Simulation summary

| Crystal | Space group | System | Functional | Theoretical energy gap [eV] | observed |
|---|---|---|---|---|---|
| BaScAuSe$_3$(010) surface | P2$_1$/m, No. 11 | d$_{slab}$ = 4.1 Å | HSE06 | 2.61 | - |
| Li$_4$SrBi$_2$(11$\bar{2}$0) surface | R$\bar{3}$m, No. 166 | d$_{slab}$ = 9.5 Å | HSE12+SOC | 0.89 | - |
| Cs$_2$SrMnBr$_6$ | P$\bar{3}$m1, No. 164 | - | SOGGA | 2.03 | - |
| CaF2-type nickel disilicide(311) surface | - | d$_{slab}$ = 9.8 Å | PBEsol | 0.00 | - |
| Cu$_2$AlGaO$_4$ | Imm2, No. 44 | - | HSE06 | 2.98 | CuAl0.5Ga0.5O2 (alloy, R-3m): band gap = 2.84 eV (optical absorption) |
| Sc$_2$CuS | - | (110) film, about 10 Å thick, orientation given in the ordered crystal's axes, with yttrium in place of the outermost scandium | HSE06 | 0.00 | - |
| Ba$_2$Zn$_4$SiGe$_3$O$_{14}$ | Pm, No. 6 | - | r²SCAN | 3.45 | - |
| Ag$_9$Cu(110) surface | P4/mmm, No. 123 | d$_{slab}$ = 8.1 Å | MS0 | 0.00 | - |